DFT results

CdSnP2 (P-4m2) by r2SCAN => formation energy per atom -0.14 eV per atom; vs experiment: CdSnP2 (I-42d): formation enthalpy = -0.233 eV/atom
CuHg₂GaS₄ (Ama2) by SevenNet-l3i5 (machine-learned potential) => formation energy per atom -0.34 eV per atom
Ti₂Cr₂C₃ (R3̄m) by r2SCAN (remark: doubtful: a missing or small moment may come from starting with too little spin, or none) => formation energy per atom -0.23 eV per atom
ZrHf₂N (P4/nmm) by PBEsol => formation energy per atom -0.97 eV per atom
Ni2CoCuSn4 (P-3m1) by r2SCAN => formation energy per atom -0.06 eV per atom
WMo₂S₅Te (P3m1) by vdW-DF2 => formation energy per atom -0.73 eV per atom
Li₄CoSn₂S₇ (C2) by mBEEF (remark: doubtful: it includes the strain energy of another functional's geometry) => formation energy per atom -0.97 eV per atom
K₂MgBr₂Cl₂ (I4/mmm) by PBEsol => formation energy per atom -1.89 eV per atom
CaH4O2Br2 (C2/m) by PBEsol => formation energy per atom -1.49 eV per atom
ZrGe (P63/mmc), started as NiAs type by PBEsol => formation energy per atom -0.61 eV per atom
Ba₄CoNi₃Ga₈ (Cm) by SevenNet-l3i5 (machine-learned potential) => formation energy per atom -0.44 eV per atom
IrSnSe₄ (P2/m) by rVV10 => formation energy per atom -0.32 eV per atom
Ag7Cd (Fmmm) by PBEsol => formation energy per atom -0.03 eV per atom
FeCo2Ga (Fm-3m) by HSE06 => formation energy per atom -0.32 eV per atom; vs experiment: formation enthalpy = -103.2 kJ/mol (powder, 298 K, high-temperature direct synthesis calorimetry)
MoRuCo (P2₁/m) by MACE-MPA-0 (machine-learned potential) => formation energy per atom 0.04 eV per atom
V₂CrN (P6₃/mmc) by HSE06 (remark: doubtful: it includes the strain energy of another functional's geometry) => formation energy per atom -0.22 eV per atom